{"formula": "HfSiC2", "sg": "P63mc", "case": "neutral vacant hafnium site (Va_Hf), 32-atom cell", "xc": "WC", "calculated widest gap in the density of states around E_F [eV]": 0.363, "calculated electronic gap between occupied and empty levels [eV]": 0.000}
{"formula": "MgCd2ZnS2O2", "sg": "Amm2", "case": "Cl substituting for S (next to 2 Zn), 1 in 8", "xc": "DFT (LDA)", "remark": "doubtful: it includes the strain energy of another functional's geometry", "substitutional energy [eV]": 0.28}
{"formula": "GaBAl6N8", "sg": "F-43m", "xc": "PBE+D3", "hole effective mass (harmonic mean over directions) [mₑ]": 0.657}
{"formula": "gallium aluminum phosphide (GaAl2P3)", "case": "(010) slab, about 12 Å thick ({110} on the underlying cubic axes)", "xc": "DFT-PBEsol", "ionization energy [eV]": 5.55}
{"formula": "magnesium cadmium zinc oxide (MgCd2Zn3O6)", "sg": "P31m", "xc": "DFT-r2SCAN", "V/N [Å³/atom]": 13.2}
{"formula": "zinc blende indium monophosphide", "experiment": "volume 25.41 Å³/atom (diffraction)", "xc": "GFN1-xTB (tight binding)", "V/N [Å³/atom]": 26.7}
{"formula": "platinum cobalt silicide (PtCo2Si6)", "sg": "Immm", "case": "(001) facet, 17.1 Å film", "xc": "PET-OMat-S (machine-learned potential)", "E_surf [J m-2]": 1.63}
{"formula": "scandium yttrium aluminum nitride (ScYAlN3)", "sg": "P3m1", "case": "(11-20) facet, 7.9 Å film", "xc": "DFT (LDA)", "ionization energy [eV]": 3.43}
{"formula": "O3-potassium chromium disulfide", "case": "neutral sulfur interstitial (S_i), 28-atom cell, from the pure elements", "xc": "SevenNet-0 (machine-learned potential)", "formation energy E_f [eV]": 1.27}
{"formula": "HfMg", "sg": "P-6m2", "case": "(11-20) surface, 6.1 Å film", "xc": "DFT-PBE", "E_surf [J m-2]": 1.32}
{"formula": "WRuO4", "sg": "Cmmm", "xc": "DFT-PBE", "remark": "without LO-TO splitting", "ω_max(Γ) [cm^-1]": 748}
{"formula": "zinc-blende CdS", "sg": "F-43m", "case": "(110) surface, 10.5 Å film", "experiment": "CdS (phase not stated): ionisation energy 6.7 eV (single crystal, (110) face, 1x1 surface)", "xc": "SCAN", "ionization energy [eV]": 6.24}
{"formula": "indium gallium aluminum nitride (InGa4AlN6)", "sg": "Cm", "case": "(010) facet, 4.9 Å film", "xc": "PBE0@PBE", "calculated bandgap [eV]": 3.13}
{"formula": "ordered PdGe0.5Si0.5", "sg": "Pmn21", "xc": "MACE-MPA-0 (machine-learned potential)", "V/N [Å³/atom]": 15.5}
{"formula": "MgCd2STe2", "sg": "I-4m2", "case": "neutral antisite tellurium on the cadmium sublattice (Te_Cd), 30-atom cell", "xc": "B3LYP", "calculated electronic gap between occupied and empty levels [eV]": 1.235, "net spin magnetization integrated over the cell [Bohr magnetons]": 2, "largest local magnetic moment (spin contribution) [Bohr magnetons]": 0.635}
{"formula": "AgO", "sg": "P42/mmc", "case": "neutral Ag vacancy, 32-atom cell, O-rich", "xc": "DFT-PBE", "formation energy E_f [eV]": 0.84}
{"formula": "SrPbNiWO6", "sg": "F-43m", "xc": "DFT-PBEsol", "remark": "doubtful: the cell and its end members may not have kept one structure", "alloy formation enthalpy from the Fm-3m parent compounds Pb2NiWO6 and Sr2NiWO6 [meV atom⁻¹]": -1.125}
{"formula": "ThPt3", "sg": "P63/mmc", "xc": "r2SCAN+SOC", "formation enthalpy [eV/atom]": -1.11}
{"formula": "Pt-Al compound Pt2Al3", "sg": "P-3m1", "case": "(0001) facet, 15.7 Å film", "xc": "EAM (force field)", "E_surf [J m-2]": 0.86}
{"formula": "Fe6As2P", "sg": "P-6", "xc": "DFT-PBE", "formation enthalpy [eV/atom]": -0.20}
{"formula": "ZrSeTe", "case": "ultrathin sheet, under -2% of biaxial strain in its plane", "xc": "DFT-PBE", "remark": "doubtful", "work function [eV]": 4.95}
{"formula": "TaNbCN", "sg": "R-3m", "case": "(11-20) facet, 4.7 Å film", "xc": "DFT-PBEsol", "E_surf [J m-2]": 3.10}
{"formula": "vanadium(IV) selenide (VSe2)", "sg": "P-3m1", "case": "arsenic incorporated on the selenium sublattice (As_Se), under +1.5% of biaxial strain in the (0001) plane, 1 in 16", "xc": "DFT-r2SCAN", "remark": "doubtful", "net spin magnetization integrated over the cell [Bohr magnetons]": 0.338}
{"formula": "rhenium ditelluride (ReTe2)", "sg": "Pa-3", "case": "(110) facet, 4.6 Å film", "xc": "DFT-PBE", "remark": "doubtful: it includes the strain energy of another functional's geometry", "E_surf [J m-2]": 0.63}
{"formula": "titanium monoaluminide (TiAl)", "sg": "C2/m", "experiment": "TiAl (P4/mmm): band gap 0 eV (metallic, no gap)", "xc": "DFT-PBEsol", "calculated bandgap [eV]": 0.00}
{"formula": "1T-hafnium(IV) sulfide", "sg": "P-3m1", "case": "ultrathin sheet, 1 layer", "xc": "PBE+D3(BJ)", "cleavage energy E_cl [J m-2]": 0.40}
{"formula": "MoGe2", "sg": "Pnma", "case": "neutral Ge vacancy (10-fold site), 24-atom cell, Mo-rich", "xc": "DFT-PBE", "formation energy E_f [eV]": 3.03}
{"formula": "4H-zinc monosulfide", "case": "neutral vacant sulfur site (Va_S) (site 2 of 2), 32-atom cell, Zn-rich", "xc": "DFT-PBEsol", "formation energy E_f [eV]": 2.15}
{"formula": "W-Mo compound W5Mo2", "sg": "C2/m", "xc": "PET-OMat-S (machine-learned potential)", "min. optical phonon freq. at Γ (imag. as negative) [cm^-1]": 97.63}
{"formula": "titanium iridium palladium silicide (Ti2IrPdSi4)", "sg": "Pm", "case": "neutral silicon interstitial (Si_i), 32-atom cell", "xc": "DFT-PBE", "electronic density of states near the Fermi level (within about 0.4 eV) [states/eV per atom]": 0.560}
{"formula": "ordered Sb2Se1.5Te1.5", "sg": "Pm", "case": "ultrathin sheet, 1 layer", "xc": "PBE+D3(BJ)", "remark": "doubtful", "electron affinity (EA) [eV]": 4.63}
{"formula": "ordered Hf0.25Ti0.5Zr0.25O2", "sg": "P422", "xc": "DFT-PBEsol", "formation enthalpy [eV/atom]": -3.36}